First-principles data

Formula  Space group  System  experiment  Theory  Atomic volume [Å³ per atom]
MnP-type NiSi  -  +2% uniaxial strain along [100]  unstrained NiSi (Pnma): volume 12.10 Å³/atom (diffraction)  MS-PBEl  12
CaYPt2  Fm-3m  -  -  LDA  20
BaTa2F6  No. 162  -  -  HSE06  15
VMoSi  No. 46  -  -  r2SCAN  14
Heusler ScCu2In  Fm-3m  -  volume 16.09 Å³/atom (diffraction)  HSE12s  17
MgCdSSe  No. 25  -0.8% biaxial strain in the (010) plane  -  PBEsol  25
anticotunnite Li2O  -  -  Li2O (Fm-3m): volume 8.18 Å³/atom (diffraction)  r2SCAN  8
CuCdAlS3  No. 8  -2% biaxial strain in the (001) plane  -  optB88-vdW  21
CoNiCuAl3  No. 156  +0.8% biaxial strain in the (11-20) plane  -  EAM (force field)  13
HgIn2SnI4  No. 12  -  -  PBEsol  35
Zr4Co4ZnAg  No. 12  -  -  HISS  16
CuZn2AlTe4  I-42m  -  -  r2SCAN  28